Computed values

ScRhSn (Pnma) / r²SCAN / density of states within about 0.4 eV of the Fermi energy 0.465 states/eV per atom
Co2NbRu (Amm2, #38) / DFT-LDA / density of states within about 0.2 eV of the Fermi energy 1.173 states/eV per atom
Co4FeNi2 (R3m, #160), (0001)-plane biaxial strain: -1% / SevenNet-0 (machine-learned potential) / average volume per atom 10 Å³/atom
Al4Co (Cmmm, #65) / mBEEF / density of states within about 0.2 eV of the Fermi energy 0.265 states/eV per atom
SrAg2SiS3Se (P1) / HSE / calculated bandgap 1.6 eV
cubic BaO3Ti (Pm-3m, #221), (001)-plane biaxial strain: -0.8% / GGA-PBEsol / average volume per atom 12 Å³/atom; vs experimental value: unstrained BaO3Ti (Pm-3m): volume = 12.86 Å³/atom (diffraction)
C22H18N4O6S2 (P21/c), +1.5% uniaxial strain along [100] / r²SCAN+D3(BJ)-ATM / average volume per atom 10 Å³/atom; vs experimental value: unstrained C22H18N4O6S2 (P21/c): volume = 9.99 Å³/atom (123 K, diffraction)
Fe6Ge4Si2Ti (P6/mmm, #191) / HSE (remark: doubtful: this method may have relaxed the cell to another structure than the given one) / density of states within about 0.4 eV of the Fermi energy 0.284 states/eV per atom / highest spin moment of any atom 2.877 μ_B